Simulation summary

Crystal & Space group & Case & Functional & Remark & Result & expt. \\
\hline
Mg3HfTi2Pt6 & Cmmm & - & PBEsol+DMFT & - & largest lasting moment of a d shell in the paramagnet 0.430 μB; largest instantaneous moment of a d shell 1.639 μB; mass enhancement of the quasiparticles 1.322 & - \\
RbNaTa2O6 & Amm2 & on the lattice of KNaTa2O6 & r2SCAN+rVV10 & doubtful & hole mass (harmonic mean over directions) 1.459 m_e & - \\
C20H10N4O2 & P-1 & under 1 GPa pressure & rVV10 & - & volume 9.4 Å³ per atom & C20H10N4O2 (P-1) at ambient pressure: volume = 10.30 Å³/atom (296 K, diffraction) \\
TaRh2Al & P4/mmm & ε_[110] = -3%, uniaxial & DFT (r2SCAN) & - & mean transverse strain 1.094 % & - \\
MnNiGe & P63/mmc & - & PBEsol+DMFT & - & largest lasting moment of a d shell in the paramagnet 2.778 μB; largest instantaneous moment of a d shell 3.128 μB & - \\
H2TeAsF5 & P2_1 & - & mBEEF & - & mean electron effective mass 1.08 electron masses & - \\
tantalum trialuminide & Fm-3m & - & MS-PBEl & - & density of states within about 0.2 eV of the Fermi level 0.893 states/eV per atom; mean Fermi velocity 3.741 10⁵ m/s & - \\
Mg2AuInS4 & I-42m & +3% biaxial strain in the (001) plane & DFT (r2SCAN) & - & volume 23.6 Å³ per atom & - \\